First-principles data

BaLa2ZnO5 (I4/mcm) by r²SCAN0 => static dielectric constant 28 [experimental value: static permittivity 20.3 (ceramic, at microwave frequency)]
indium monoiodide (Cmcm) by r²SCAN0 => static dielectric constant 48 [experimental value: static permittivity 25.7]
rock-salt BaO (Fm-3m) by PBEsol => static dielectric constant 111 [experimental value: static permittivity 34 (298 K)]
sanbornite (barium disilicate) by HSE06 => static dielectric constant 8 [experimental value: static permittivity 6.7 (polycrystal, 92% dense, Hakki-Coleman resonator)]
samarium orthoniobate (C2/c) by revPBE => static dielectric constant 17 [experimental value: static permittivity 18.8 (ceramic, microwave frequency (GHz))]
layered perovskite strontium pyroniobate (Cmc21) by r2SCAN => static dielectric constant 49 [experimental value: static permittivity 42 (at 100 kHz)]
1T-stannic sulfide by r²SCAN+D3 => static dielectric constant 13 [experimental value: static permittivity 17.8 (in the basal plane, infrared reflectivity)]
BaGd2ZnO5 (Pnma) by BLYP => static dielectric constant 30 [experimental value: static permittivity 17.2 (ceramic, at 9.8 GHz)]
cubic SrF2 (Fm-3m) by r2SCAN => static dielectric constant 7 [experimental value: static permittivity 6.2 (fluorite, 298 K)]
Bi2Mo3O12 (P21/c) by HSE06+D3 (remark: D3 may have made this false) => static dielectric constant 24 [experimental value: static permittivity 19 (ceramic, at microwave frequency)]
rhombohedral perovskite praseodymium orthoaluminate by HSE06+D3 => static dielectric constant 21 [experimental value: static permittivity 23 (perovskite, ceramic, at microwave frequency)]
delafossite copper aluminum dioxide (R-3m) by r²SCAN+D3 => static dielectric constant 9 [experimental value: static permittivity 5.5 (single crystal, along c, polarized infrared reflectance)]
sodium bromate (P213) by BLYP => static dielectric constant 7 [experimental value: static permittivity 5.7 (298 K, at 1 kHz, constant stress)]
wolframite-type magnesium wolframate (P2/c) by r2SCAN => static dielectric constant 13 [experimental value: static permittivity 18 (298 K, component eps11, 5-500 kHz)]
disodium sulfate-V by r²SCANh => static dielectric constant 5 [experimental value: static permittivity 7.9 (298 K)]
chalcopyrite CdSnP2 (I-42d) by HSE06+D3 => static dielectric constant 12 [experimental value: static permittivity 11.8 (chalcopyrite)]
langasite-type calcium tantalum gallium silicate by r2SCAN => static dielectric constant 27 [experimental value: static permittivity 17.2 (langasite type, single crystal, along a, 290 K)]
indium monobromide (Cmcm) by LDA => static dielectric constant 40 [experimental value: static permittivity 34.7]
perovskite BaZrS3 (Pnma) by revPBE => static dielectric constant 120 [experimental value: static permittivity 80 (distorted perovskite (GdFeO3 type), single crystal, impedance spectroscopy)]
monocalcium gallate (Pna21) by PBE+D3 => static dielectric constant 13 [experimental value: CaGa2O4 (phase not stated): static permittivity 10.6 (ceramic, at microwave frequency, sintered at 1275 C)]
cubic barium zirconium oxide (Pm-3m) by PBE+D3 => static dielectric constant 69 [experimental value: static permittivity 36 (cubic perovskite, ceramic, 300 K, dielectric spectroscopy)]
oldhamite (calcium monosulfide) by RPBE => static dielectric constant 13 [experimental value: static permittivity 9.3]
scheelite-type strontium molybdate(VI) (I41/a) by BLYP => static dielectric constant 10 [experimental value: static permittivity 9.49 (ceramic, microwave frequency)]
lithium metagermanate (Cmc21) by PBE+D3 => static dielectric constant 7 [experimental value: static permittivity 9.5 (single crystal, SAW substrate)]